Within r2SCAN meta-GGA, Zn₂Be₃SiP₂ (Imm2) is found to have a volume of 14.9 Å³ per atom.
Within PBEsol with the coupling to phonons, Li3Ge (Fm-3m) is found to have a Sommerfeld coefficient γ of 4.46 mJ/(mol K²).
ZnCaSi (F4̄3m) was studied in HSE06, of the electrons alone, at long wavelengths, where its birefringence equals 0.000 and its refractive index equals 3.620.
AlB2-type zirconium diboride (P6/mmm) was studied in DFT (PBEsol), where its phonon-limited resistivity at 300 K along the best direction equals 4.50 μΩ cm, its ratio of the highest to the lowest resistivity by direction equals 1.26, its phonon-limited resistivity at 77 K by Ziman's formula equals 0.22 μΩ cm, its rise of the phonon-limited resistivity with temperature at 300 K equals 0.52 % per K, its Drude lifetime of the electrons at 300 K equals 51.3 fs and its plasma energy in PBEsol equals 4.44 eV.
Within PBEsol, harmonic, Ga₂Mg₂Lu (I4/mmm) (element: Lu) is found to have a root-mean-square displacement of Lu along one axis at 298 K by PBEsol of 0.105 Å.
Within anisotropic Eliashberg theory in r²SCAN, PdHfAs (P6̄2m) is found to have a superconducting temperature by anisotropic Eliashberg theory in r2SCAN of 4.9 K.
NaIOF₂ (Cmc2₁) was studied in r2SCAN meta-GGA, where its static dielectric constant equals 8.6.
ferroelectric RbH2PO4 (Fdd2) was studied in r²SCAN+rVV10, where its net magnetic moment equals 0.00 μB per atom.
Na₂TeO₃ (disodium tellurite) (Cm) was studied in r2SCAN meta-GGA, where its net magnetic moment equals 0.00 μB per atom.
AlCuGeSe₄ (I4̄) was studied in r²SCAN+rVV10, where its density equals 4.95 g/cm³, its energy above competing phases equals -13 meV/atom and its cohesive energy equals 3.81 eV/atom. As measured, AlCuGeSe4 (tetragonal) has a density of 4.75 g/cm³ (experimental density).
Within r2SCAN meta-GGA, chair graphane (CH) is found to have a calculated band gap of 3.62 eV.
Within HSE06+D3, BiSBr (bismuth sulfide bromide) (Pnma) is found to have a net magnetic moment of 0.00 μB per atom.
HfTa10O25 (P-4m2) was studied in r2SCAN meta-GGA, where its density equals 8.09 g/cm³, its energy above competing phases equals 77 meV/atom, its cohesive energy equals 7.37 eV/atom and its states at Fermi level equals 0.33 per eV per atom.
InNa₃K₂O₄ (Pnnm) was studied in r2SCAN meta-GGA, where its volume equals 16.5 Å³ per atom. Measurements on it find a volume of 16.69 Å³/atom (diffraction).
MgIn2Te4 (I-42m) was studied in r²SCAN with spin-orbit coupling, where its inversion energy by r2SCAN (negative if inverted) equals 1.04 eV.
Au₇Rb₃ (Cmmm) was studied in DFT (PBEsol), where its volume equals 26.8 Å³ per atom. When Au7Rb3 (Cmmm) is measured, the volume is 26.89 Å³/atom (diffraction).